Computed values

[r2SCAN] RbV(AsO4)2 (C2/m): atomic volume = 15.4 Å³/atom
[r2SCAN] K2NaCrAs2 (#12): magnetization M = 0.50 μ_B/atom
[PBEsol against the same mixture] V2B2C (#166), compare: mixture: PBEsol energy relative to the mixture of competing phases = 81 meV per atom
[DD-RSH-CAM with spin-orbit coupling] CsCl-type caesium iodide: calculated DD-RSH-CAM direct–fundamental gap difference Eg,dir − Eg = 0.00 eV
[r2SCAN] BaSrRu2O6 (I4/mmm): D_calc = 6.92 g/cm^3, signed distance to the hull of all other phases (positive above) = 22 meV per atom, E_coh = 5.37 eV atom⁻¹, total DOS at the Fermi energy = 0.23 per eV per atom
[r2SCAN+U] NaMn2CrO6 (C2/c): atomic volume = 12.2 Å³/atom
[r2SCAN] ordered ZrSb0.5P0.5 (#194): atomic volume = 21.3 Å³/atom
[optB86b-vdW] P (elemental phosphorus) (#194): atomic volume = 14.9 Å³/atom [experiment: P (Cmce): volume 19.03 Å³/atom (293 K, diffraction)]